Formula	Space group	System	Functional	Remark	Highest optical phonon frequency at Γ [cm^-1]	lab value
SnMgN2	R3m	-	PW91	without LO-TO splitting	634	-
CsRbCl2	P4/mmm	+2% biaxial strain in the (001) plane, other dimensions held	DFT (PBE)	without LO-TO splitting	136	-
Al2CuPt2Ir	P-4m2	-	MACE-MPA-0 (machine-learned potential)	without LO-TO splitting	303	-
Pb3SnC2Ge2	P3m1	-	PET-OMat-S (machine-learned potential)	without LO-TO splitting	449	-
CuAuCs6O2	P-6m2	-	MACE-MPA-0 (machine-learned potential)	without LO-TO splitting	265	-
PbBr2	Cmce	-	r2SCAN+rVV10	doubtful: a label or description may not fit the structure that was computed; without LO-TO splitting	148	-
MoP	P-6m2	under biaxial strain of -3% in the (10-10) plane, other dimensions fixed	DFT (PBE)	without LO-TO splitting	441	unstrained MoP (P-6m2): highest zone-centre phonon = 409 cm⁻¹ (single crystal, Raman at room temperature)
BaCaTi2O6	Amm2	-	DFT (PBEsol)	without LO-TO splitting	757	-
Li2GaAlO4	C2221	-	SevenNet-0+D3(BJ) (machine-learned potential)	without LO-TO splitting	789	-
RuZrSr2O6	P4/mmm	-	SevenNet-l3i5 (machine-learned potential)	without LO-TO splitting	820	-
ordered TaAs0.5P0.5	Imm2	uniaxial strain ∥ [010]: +4.5%, transverse dimensions constant	MACE-MPA-0 (machine-learned potential)	without LO-TO splitting	320	-
TaSnTe4	-	sheet	r2SCAN meta-GGA	without LO-TO splitting	178	-
CuO	-	2D slab, constrained to the SnO lattice	DFT (PBE)	without LO-TO splitting	557	-
K2CdZnSb2	P-6m2	-	r2SCAN meta-GGA	without LO-TO splitting	193	-
tetragonal TiBaO3	P4mm	at 8 GPa	PET-OMAD-S+D3(BJ) (machine-learned potential)	doubtful; without LO-TO splitting	500	TiBaO3 (P4mm) at ambient pressure: highest zone-centre phonon = 515 cm⁻¹ (single crystal, Raman)
Sn2ZnCa	P4/mmm	-	PET-OMat-S (machine-learned potential)	without LO-TO splitting	204	-
ordered InP0.25As0.75	R3m	-	PET-OMat-S+D3(BJ) (machine-learned potential)	without LO-TO splitting	306	-
TaGe2	I4/mmm	at 3 GPa	r2SCAN meta-GGA	without LO-TO splitting	231	-
B20 RuGe	P213	-	DFT (PBE)	without LO-TO splitting	289	-
CdCl2	R-3m	sheared by +3% between the [1-100] and [0001] axes	MACE-MPA-0+D3(BJ) (machine-learned potential)	without LO-TO splitting	230	-
Na6SbBi	P-6m2	+2% uniaxial deformation along [0001]	DFT-LDA	without LO-TO splitting	198	-
ZnHf	Pm-3m	-	PET-OMat-S (machine-learned potential)	without LO-TO splitting	159	-
rutile VO2	-	-	PET-OMat-S (machine-learned potential)	doubtful: it relaxed to a cell whose proportions differ from the given one's by over 8%; without LO-TO splitting	768	VO2 (low-temperature phase, P21/c): highest zone-centre phonon = 710 cm⁻¹ (infrared-active, E perpendicular to a_m, infrared spectroscopy)
PdPtFeMn	Pmmm	-	MACE-MPA-0 (machine-learned potential)	not the ground state; without LO-TO splitting	224	-